{"formula": "PtTiNb2S8", "sg": "P3m1", "case": "pressure: 1.5 GPa", "xc": "rev-vdW-DF2", "calculated electronic band gap [eV]": 0.00}
{"formula": "Au8In2SnPbSb4", "sg": "Cmmm", "xc": "HSE", "average volume per atom [Å³ per atom]": 23.4}
{"formula": "IrCo5", "sg": "P-62m", "xc": "HSE", "remark": "doubtful: it relaxed to a cell whose proportions differ from the given one's by over 8%", "ΔEf [eV per atom]": -0.04}
{"formula": "Zr4Si2CN", "sg": "P-3m1", "case": "at the lattice parameters of Ti4Si2CN", "xc": "GGA-PBEsol", "near-Fermi-level density of states (DOS, window half-width ≈ 0.2 eV) [states/eV per atom]": 0.302, "isotropic shear modulus μ (Hill approximation) [GPa]": 157.5, "E_VRH [GPa]": 416.4, "C11 [GPa]": 508.0, "C12 [GPa]": 283.5, "C13 [GPa]": 338.9}
{"formula": "wurtzite-stannite Cu2CdGeS4", "xc": "GGA-PBEsol", "average volume per atom [Å³ per atom]": 19.4, "experimental value": "volume 19.85 Å³/atom (diffraction)"}
{"formula": "La2Ni4Al3Si", "sg": "P-4m2", "case": "at the lattice parameters of La2Pd4Al3Si", "xc": "HSE", "remark": "doubtful", "near-Fermi-level density of states (DOS, window half-width ≈ 0.2 eV) [states/eV per atom]": 0.522}
{"formula": "Ge8Bi2AsP3", "sg": "Pm", "xc": "r²SCAN", "ΔEf [eV per atom]": 0.25}
{"formula": "BaSrHfS4", "sg": "Cmcm", "xc": "HSE", "density ρ [g/cc]": 4.724, "average nearest-neighbor distance [Å]": 2.632, "lattice constant a [Å]": 6.965, "length of lattice vector b [Å]": 15.41, "unit-cell edge length c [Å]": 6.965}
{"formula": "La2Ir3RhGe4", "sg": "P-4m2", "xc": "DFT-LDA", "remark": "doubtful: the k-mesh, or the interpolation on it, may be too coarse", "near-Fermi-level density of states (DOS, window half-width ≈ 0.2 eV) [states/eV per atom]": 0.569}
{"formula": "C10H24N2NiO6", "sg": "C2", "case": "pressure: 3 GPa", "xc": "TASK", "total magnetic moment per atom [μB/atom]": 0.05}
{"formula": "CoNi3", "sg": "P-6m2", "case": "(0001) in-plane biaxial strain of +1%", "xc": "HSE", "spin polarisation in the vicinity of the Fermi level [%]": -55.09, "maximum spin magnetic moment on a single atom [μB]": 2.152, "experimental value": "unstrained CoNi3 (Fm-3m): ordered moment 1.9 μB (for Co, neutron diffraction)"}
{"formula": "Mn5B2", "sg": "C2/c", "case": "under uniaxial strain of +2% in the [010] direction", "xc": "GGA-PBEsol", "longest Mn–neighbour distance in the first coordination sphere [Å]": 2.128, "strain averaged over the two transverse directions [%]": -0.630}
{"formula": "ScRh4Ga3", "sg": "R-3m", "xc": "MACE-MPA-0 (machine-learned potential)", "ΔEf [eV per atom]": -0.86}
{"formula": "SrCu3Ge4O12", "sg": "Im-3", "xc": "HSE", "calculated electronic band gap [eV]": 3.64}
{"formula": "Si", "sg": "Pm-3m", "case": "+0.75% biaxial strain in the (001) plane", "xc": "GGA-PBEsol", "remark": "doubtful: the k-mesh, or the interpolation on it, may be too coarse", "strain energy [meV/atom]": 1.937, "mean in-plane normal stress in the tension-positive convention [GPa]": 2.313}
{"formula": "Zr3Nb3Ir2", "sg": "Pmm2", "xc": "r²SCAN+D3(BJ)-ATM+SOC", "ΔEf [eV per atom]": -0.48}
{"formula": "Mg4In4Sn", "sg": "Cm", "xc": "PET-OMAD-S (machine-learned potential)", "isotropic shear modulus μ (Hill approximation) [GPa]": 8.48, "E_VRH [GPa]": 23.83, "Poisson's ratio (Voigt–Reuss–Hill average)": 0.406, "aggregate compressional wave velocity VP [km/s]": 3.161, "polycrystalline shear wave velocity [km/s]": 1.258, "elastic Debye temperature θD [K]": 148.7}
{"formula": "Ti3Ru", "sg": "Pm-3n", "xc": "DFT-LDA", "near-Fermi-level density of states (DOS, window half-width ≈ 0.2 eV) [states/eV per atom]": 1.381}
{"formula": "LiMgPdSn-type CrFeCoGe", "xc": "PBEsol+SOC", "near-Fermi-level density of states (DOS, window half-width ≈ 0.2 eV) [states/eV per atom]": 0.755, "maximum spin magnetic moment on a single atom [μB]": 1.721, "magnitude of the largest atomic orbital magnetic moment [μB]": 0.030}
{"formula": "AgSnBi", "sg": "I4mm", "xc": "rev-vdW-DF2", "calculated electronic band gap [eV]": 0.00}
{"formula": "Ga3AlN3Sb", "sg": "Pm", "xc": "GGA-PBEsol", "average volume per atom [Å³ per atom]": 15.6}
{"formula": "Fe2BC3", "sg": "Fmm2", "case": "at the lattice parameters of Ru2BC3", "xc": "GGA-PBEsol", "total magnetic moment per atom [μB/atom]": 0.79}
{"formula": "Sc5PdSi4", "sg": "P4/mmm", "xc": "GGA-PBEsol", "density ρ [g/cc]": 4.248, "average nearest-neighbor distance [Å]": 2.822, "average distance from the Si site to its first coordination shell [Å]": 2.950}
{"formula": "CrMg3", "sg": "I4/mmm", "xc": "GGA-PBEsol", "total magnetic moment per atom [μB/atom]": 0.98}
{"formula": "Sr3Ga", "sg": "P4/mmm", "xc": "HSE12s", "bulk modulus B0 [GPa]": 17}
{"formula": "TiGeO4", "sg": "I-4m2", "xc": "GGA-PBEsol", "ΔEf [eV per atom]": -2.43}
{"formula": "Nb2AgTe4", "sg": "P3m1", "xc": "LAK", "remark": "doubtful: it includes the strain energy of another functional's geometry", "ΔEf [eV per atom]": -0.33}
{"formula": "Pt3Fe3Cu2", "sg": "Cmmm", "xc": "GGA-PBEsol", "wavenumber of the lowest-lying optical phonon at the Brillouin zone centre (negative if imaginary) [1/cm]": 86.84}
{"formula": "HfVS2Se2", "sg": "P-3m1", "case": "at the lattice parameters of HfTaS2Se2", "xc": "rVV10", "bulk modulus B0 [GPa]": 32}
{"formula": "Sr3Rh7Cu2", "sg": "R-3m", "xc": "PET-OMat-S (machine-learned potential)", "wavenumber of the lowest-lying optical phonon at the Brillouin zone centre (negative if imaginary) [1/cm]": 70.71}
{"formula": "CuCrO2", "sg": "P63/mmc", "case": "moments aligned in the same direction", "xc": "HSE", "maximum spin magnetic moment on a single atom [μB]": 2.895, "experimental value": "CuCrO2 (R-3m): ordered moment 2.8 μB (for Cr, give or take 0.2, the largest moment of an elliptical helix, at 5 K, by neutron diffraction, on a single crystal)"}
{"formula": "AlGaN2", "sg": "P3m1", "case": "P3m1 order with 38% unlike pairs", "xc": "r²SCAN0", "remark": "doubtful: it includes the strain energy of another functional's geometry", "energy per atom referenced to the P3m1-ordered phase with 25% unlike pairs [meV/atom]": 0.218}